Simulation summary

With r2SCAN+rVV10, we obtain for tetragonal FeCoSb (No. 129) a magnetic moment of 1.5 μB/atom.
Measurements on Ga (Cmcm) find a volume of 18.63 Å³/atom (220 K, diffraction). With r²SCAN, we obtain for Ga (P-1) a volume of 18 Å³/atom.
Calculations on monoclinic Ta2HfSc3P6 (No. 12) with r²SCAN yield a calculated band gap of 0.0 eV.
Calculations on trigonal Sc2GeSb2Te7 (No. 164) with r2SCAN+rVV10 (remark: without LO-TO splitting) yield a highest zone-center phonon of 242 cm-1.
Calculations on trigonal Sn5Si2C (No. 156) with HSE yield a volume of 26 Å³/atom.
Calculations on orthorhombic B3NP2 (No. 44) with MACE-MPA-0 (machine-learned potential) yield a lowest optical phonon at the zone centre (negative if imaginary) of 254.5 cm⁻¹.
With GGA-PBEsol, we obtain for monoclinic VCa2N3 (No. 15) (using the Ca2NbN3 cell parameters) (remark: without LO-TO splitting) a highest zone-center phonon of 729 cm-1.
Calculations on orthorhombic Cu3Mo (No. 59) with optPBE-vdW yield a density of states within about 0.2 eV of the Fermi level of 0.919 states/eV per atom.
Calculations on Cd2GeO4 (I-42m) with GGA-PBEsol (remark: without LO-TO splitting) yield a highest zone-center phonon of 721 cm-1.
With r²SCAN, we obtain for BaMnSn (P4/nmm) a density of 5.513 g/cm³, a mean distance to the nearest neighbour of 3.101 Å, a lattice constant a of 4.824 Å, a lattice constant c of 8.052 Å and a mean distance from the Ba site to its 9 nearest neighbours of 3.592 Å.
Calculations on tetragonal Tl3MgBa (No. 119) with HSE yield a formation energy of -0.3 eV/atom.
With r2SCAN+D3(BJ), we obtain for monoclinic MoHfS4 (No. 6) a volume of 20 Å³/atom.